Crystal; Symmetry; System; Method; Remark; Result; measured
ordered In0.5Ga0.5S; P63mc, no. 186; -; DFT-HSE06; -; theoretical direct gap Eg^dir 1.95 eV; -
Sb2Se3; P-3m1, no. 164; -; DFT-HSE06; -; theoretical direct gap Eg^dir 0.43 eV; Sb2Se3 (phase not stated): smallest direct gap = 1.17 eV (polycrystal, stoichiometric)
CoMg; Fd-3m, no. 227; -; DFT-r2SCAN; -; volume per atom 15.2 A^3/atom; volume = 15.57 Å³/atom (diffraction)
Y4C3; I-43d, no. 220; -; derived from AMSET without the carriers' screening of phonons (r2SCAN's bands fitted to HSE06's, with spin-orbit coupling), and from the phonons' Boltzmann equation (r2SCAN); -; peak n-type ZT at 600 K with the lattice thermal conductivity scaled from 300 K 0.24; -
Cu2ScO4; C2/c; -; Boltzmann equation in r2SCAN+U; without scattering by spins; "ratio of maximum to minimum directional lattice thermal conductivity at 300 K from the Boltzmann transport equation with r2SCAN+U 1.39; lattice thermal conductivity along the least conductive direction at 300 K (BTE, r2SCAN+U) 11.42 W/m-K; average lattice thermal conductivity at 300 K (r2SCAN+U) 13.2 W/m-K"; -
Mg4B6O13; I-43m, no. 217; temperature: 300; Boltzmann equation in PET-MAD, on a structure that the potential relaxed and DFT didn't; -; "ratio of coherences' conductivity κC to total lattice thermal conductivity at 300 K (Boltzmann equation, machine-learned force field) 2.78 %; Γ_4ph/Γ_total of heat-carrying modes (300 K, BTE, ML potential) 3.2 %; MFP below which phonons contribute 50% of κ_lat at 300 K (ML potential, BTE) 92.8 nm; a-axis lattice thermal conductivity at 300 K (BTE, machine-learned potential) 23.74 W/m-K; BTE-calculated LTC along the b axis at 300 K using a machine-learning force field (MLFF) 23.74 W/m-K; κL,c(300 K) from MLIP + phonon BTE 23.74 W/m-K"; -
Ge4WO11; P-1, no. 2; temperature: 300; DFT-r2SCAN; -; c-axis κ_lat at 300 K from first-principles Boltzmann transport (r²SCAN) 16.97 W/m-K; -
AlIn4LiS8; F-43m, no. 216; -; DFT-HSE06; -; theoretical E_gap 2.12 eV; -
LiSiAsTe; Pca21, no. 29; -; DFT-r2SCAN; -; total magnetic moment per atom 0.00 μB per atom; -
HgSmCsTe3; Cmcm, no. 63; -; r2SCAN+rVV10; -; enthalpy of formation -1.20 eV/atom; -
Cs3SbF6; R3, no. 146; gap: G0W0; the Bethe-Salpeter equation (on r2SCAN's bands, from G0W0's gap); -; theoretical energy of the lowest optically active exciton (with Eg from G0W0) 5.77 eV; -
GaZn2Nb; P4/mmm, no. 123; -; DFT-r2SCAN; -; volume per atom 15.0 A^3/atom; -
GeNbTe; P4/nmm, no. 129; -; r2SCAN+rVV10; -; "mass per unit volume 7.41 g/cm3; formation energy with respect to competing phases 59 meV atom⁻¹; energy of cohesion 4.88 eV/atom; electronic density of states at the Fermi level N(EF) 0.48 per eV per atom"; -
VTi3N3; Cm, no. 8; -; DFT-PBEsol; -; total magnetic moment per atom 0.00 μB per atom; -
CoCrB2O6; R-3, no. 148; temperature: 300; Boltzmann equation in r2SCAN+U; without scattering by spins; "average lattice thermal conductivity at 300 K (r2SCAN+U) 47.4 W/m-K; lattice thermal conductivity along the least conductive direction at 300 K (BTE, r2SCAN+U) 42.71 W/m-K; ratio of maximum to minimum directional lattice thermal conductivity at 300 K from the Boltzmann transport equation with r2SCAN+U 1.16"; -
normal spinel Ga2MnO4; -; -; r2SCAN+U; -; enthalpy of formation -2.17 eV/atom; -
half-Heusler SnIrNb; -; -; DFT-r2SCAN; -; total magnetic moment per atom 0.00 μB per atom; -
Co2NbYSb2; P-4m2, no. 115; temperature: 300; Boltzmann equation in r2SCAN; -; "average lattice thermal conductivity at 300 K (r2SCAN) 11.3 W/m-K; lattice contribution to the thermal conductivity along the least conducting axis at 300 K, calculated by solving the BTE with the r²SCAN functional 10.35 W/m-K; κL,max/κL,min at 300 K (r2SCAN, BTE) 1.13; mean relative phonon linewidth at 300 K (BTE, r2SCAN) 0.73 %; r2SCAN BTE coherent share of κ_lat at 300 K 1.38 %"; -
KBi(CO3)2; P21; -; rev-vdW-DF2; -; mass per unit volume 4.57 g/cm3; -
Ba2AgP; Fm-3m; (111) surface; r2SCAN+rVV10; may be polar; surface formation energy 0.70 J/m2; -
Na2N3Cl; R-3m, no. 166; -; r2SCAN+rVV10; -; theoretical direct gap Eg^dir 4.95 eV; -
Co5Hf; F-43m, no. 216; -; DFT-r2SCAN; -; volume per atom 12.4 A^3/atom; -
LaCaC4; P4/mmm, no. 123; -; DFT-r2SCAN; -; "minimum ħω_p over polarizations 4.25 eV; intermediate-to-maximum principal plasma frequency ratio 0.90; solar absorptance αs (flat surface) 44 %; visible light transmittance of a film 200 nm thick 27 %; plasmonic quality factor −ε1/ε2 at 555 nm 0.00; optical reflectivity at a wavelength of 555 nm 4 %"; -
PtSr4As2; I-42d, no. 122; -; DFT-HSE06; -; theoretical direct gap Eg^dir 1.57 eV; -